{"compound": "B5P3As2", "space_group": "C2", "method": "GGA-PBEsol", "volume [Å³ per atom]": 12}
{"compound": "1T-PtSe2", "method": "vdW-DF2", "volume [Å³ per atom]": 25, "expt.": "volume 20.18 Å³/atom (diffraction)"}
{"compound": "Zr3Te2Se", "space_group": "No. 155", "method": "r2SCAN meta-GGA", "volume [Å³ per atom]": 23}
{"compound": "Ca3Cu2O4Cl2", "space_group": "No. 139", "system": "ε_biax = -2% in the (100) plane", "method": "r2SCAN meta-GGA", "volume [Å³ per atom]": 14}
{"compound": "Hf2Zr2Se7Te", "space_group": "No. 8", "system": "at 6 GPa", "method": "HSE06+D3(BJ)", "volume [Å³ per atom]": 22}
{"compound": "SnPbMg2Se2Te2", "space_group": "No. 156", "method": "HSE06 hybrid DFT", "volume [Å³ per atom]": 32}
{"compound": "Ta3RhFe2Al3", "space_group": "No. 189", "method": "r2SCAN meta-GGA", "volume [Å³ per atom]": 15}
{"compound": "In4Bi", "space_group": "P-3m1", "method": "GGA-PBEsol", "volume [Å³ per atom]": 27}
{"compound": "Hg5Se4Te", "space_group": "No. 71", "method": "PET-OMat-S (machine-learned potential)", "volume [Å³ per atom]": 25}
{"compound": "In4NPAs2", "space_group": "No. 156", "system": "at 2 GPa", "method": "PET-OMat-S (machine-learned potential)", "volume [Å³ per atom]": 24}
{"compound": "NiInSn", "space_group": "No. 160", "method": "SevenNet-0 (machine-learned potential)", "volume [Å³ per atom]": 20}
{"compound": "AuNiSn", "space_group": "No. 189", "system": "ε_biax = +0.8% in the (11-20) plane", "method": "PET-OMAD-S (machine-learned potential)", "volume [Å³ per atom]": 16}
{"compound": "C10H10Cl2CdN6O2", "space_group": "No. 2", "system": "ε_biax = -1.2% in the (001) plane", "method": "PET-OMat-S+D3(BJ) (machine-learned potential)", "volume [Å³ per atom]": 11}
{"compound": "Zr3Cr2C2N3", "space_group": "No. 160", "method": "MACE-MPA-0 (machine-learned potential)", "volume [Å³ per atom]": 11}
{"compound": "Ga4Al4Se7S", "space_group": "No. 156", "system": "ε_biax = +3% in the (0001) plane", "method": "r²SCAN+D3(BJ)", "volume [Å³ per atom]": 25}
{"compound": "HgAg5Zn2", "space_group": "I4/mmm", "method": "r2SCAN meta-GGA", "volume [Å³ per atom]": 17}
{"compound": "C6FI2N3O6", "space_group": "No. 5", "method": "PET-MAD-S 1.6+D3(BJ) (machine-learned potential)", "volume [Å³ per atom]": 16}
{"compound": "Sn5S2SeTe2", "space_group": "No. 107", "method": "GGA-PBEsol", "volume [Å³ per atom]": 28}
{"compound": "AgHg2GaTe4", "space_group": "No. 121", "system": "ε_biax = -1.5% in the (001) plane", "method": "mBEEF", "volume [Å³ per atom]": 32}
{"compound": "Ga5N2PSb2", "space_group": "No. 160", "system": "at 2.5 GPa", "method": "GGA-PBEsol", "volume [Å³ per atom]": 19}
{"compound": "InNbS3", "space_group": "No. 11", "system": "ε_biax = +1% in the (100) plane", "method": "r²SCAN+D3(BJ)", "volume [Å³ per atom]": 20}
{"compound": "CoNi2Pd2", "space_group": "No. 139", "method": "optPBE-vdW", "volume [Å³ per atom]": 13}
{"compound": "ScNi5", "space_group": "No. 191", "method": "GGA-PBEsol", "volume [Å³ per atom]": 12, "expt.": "volume 12.34 Å³/atom (diffraction)"}
{"compound": "Nb8CuNi3Pt12", "space_group": "No. 166", "method": "GGA-PBEsol", "volume [Å³ per atom]": 15}
{"compound": "CdP2", "space_group": "No. 160", "method": "rev-vdW-DF2", "volume [Å³ per atom]": 22, "expt.": "CdP2 (Pna21): volume 23.07 Å³/atom (diffraction)"}
{"compound": "Au3InSb2", "space_group": "No. 63", "method": "GGA-PBEsol", "volume [Å³ per atom]": 23}
{"compound": "K3CeSb2S8", "space_group": "No. 14", "method": "r2SCAN meta-GGA", "volume [Å³ per atom]": 31}
{"compound": "VPt3", "space_group": "Pm-3m", "method": "HSE06 hybrid DFT", "volume [Å³ per atom]": 15, "expt.": "volume 14.49 Å³/atom (diffraction)"}
{"compound": "VNb2TiN4", "space_group": "No. 156", "method": "r2SCAN meta-GGA", "volume [Å³ per atom]": 10}
{"compound": "RbMg2Zn2As3", "space_group": "No. 115", "method": "GGA-PBEsol", "volume [Å³ per atom]": 23}
{"compound": "GaAlN2", "space_group": "No. 8", "system": "ε_biax = +1.5% in the (100) plane", "method": "GGA-PBEsol", "volume [Å³ per atom]": 11}
{"compound": "RbCd4P2Bi", "space_group": "R-3m", "method": "PET-OMat-S (machine-learned potential)", "volume [Å³ per atom]": 29}